Simulation summary

Crystal & Space group & Case & experiment & Theory & Result \\
\hline
MoO$_{2}$F & P3$_{1}$21 & - & - & r2SCAN+rVV10 & density 4.30 g/cm3; formation energy with respect to competing phases -42 meV/atom; crystal binding energy relative to isolated atoms 5.53 eV/atom; total DOS at the Fermi energy 0.30 per eV per atom \\
Cs$_{2}$TiMo$_{3}$O$_{12}$ & C2 & - & - & r²SCAN & shear modulus 8 GPa; Young's modulus (Y) 20 GPa \\
ordered WTe$_{0.5}$S$_{1.5}$ & Pm & - & - & r2SCAN+rVV10 & volume per atom 20.1 Å³ per atom \\
ZnGa$_{4}$As$_{4}$S & R3m & - & - & r²SCAN & density 5.06 g/cm3; formation energy with respect to competing phases 22 meV/atom; crystal binding energy relative to isolated atoms 3.26 eV/atom \\
Bi8Fe5Cr3O24 & P1 & - & - & r2SCAN+U & ΔE$_{f}$ -1.64 eV/atom \\
LiCu2VO4 & Pmn21 & - & - & HSE06 & ΔE$_{f}$ -1.67 eV/atom \\
Lu5In5Te8Se2 & R-3m & (0001) surface & - & r²SCAN & ionisation energy 3.31 eV \\
K5Cu3O4 & P-1 & - & - & r2SCAN+U & ΔE$_{f}$ -1.17 eV/atom \\
LiV$_{3}$B$_{8}$ & P6/mmm & - & - & r²SCAN & K$_{0}$ 199 GPa \\
TlAgAl$_{2}$Si$_{2}$O$_{8}$ & R3 & temperature: 300 & - & r²SCAN & c-axis κ$_{lat}$ at room temperature from first-principles Boltzmann transport (r²SCAN) 1.10 W/mK \\
K$_{2}$NaMoO$_{3}$F$_{3}$ & R3 & (01-12) surface plane & - & r2SCAN+rVV10 & γ$_{surf}$ 0.62 J m-2 \\
ordered Zr$_{0.5}$Ti$_{0.5}$O$_{2}$ & I4$_{1}$/a & - & Zr0.5Ti0.5O2 (alloy, Pbcn): band gap 3.65 eV (diffuse reflectance at room temperature) & r²SCAN & calculated E$_{g}$ 3.64 eV \\
AuTaO$_{4}$ & C2/c & - & - & r2SCAN+rVV10 & ΔE$_{f}$ -1.83 eV/atom \\
Au$_{3}$SbS$_{3}$ & R3c & - & - & r²SCAN & K$_{0}$ 32 GPa \\
Ta8MoGa2Sn & Cccm & - & - & PBEsol & shear modulus 45 GPa; Young's modulus (Y) 124 GPa \\
MgBe$_{3}$Te$_{4}$ & P-43m & temperature: 300, mass of: Mg, mass: 9.0 & - & Boltzmann equation in r2SCAN+rVV10, with Mg's mass set to 9 & relative coherence contribution to the lattice thermal conductivity at room temperature (BTE, r2SCAN, one element's mass changed) 0.86 %; Γ$_{4ph}$/Γ$_{total}$ of heat-carrying phonons at room temperature (r2SCAN, BTE, mass of one element changed) 8.1 %; mean free path Λ$_{50}$ at which the normalized cumulative κ$_{lat}$ reaches 0.5 (r²SCAN BTE, one element's mass modified, T = 300 K) 77.9 nm; κ$_{L}$ along a at room temperature (BTE, r2SCAN, one element's mass modified) 18.43 W/mK; b-axis lattice thermal conductivity at room temperature (BTE, r2SCAN) with the atomic mass of one element changed 18.43 W/mK; lattice thermal conductivity along the c axis at room temperature (BTE, r2SCAN, one element's mass modified) 18.43 W/mK \\